Q: What does HSE06 hybrid DFT give for cubic cadmium indium sulfide?
A: The volume is 23.2 Å³/atom.
As measured, it has a volume of 22.48 Å³/atom (diffraction).

Q: What does r2SCAN+rVV10 give for the (101) surface of Sc5GeSe5 (C2/m)?
A: The surface energy γ is 0.77 J m-2.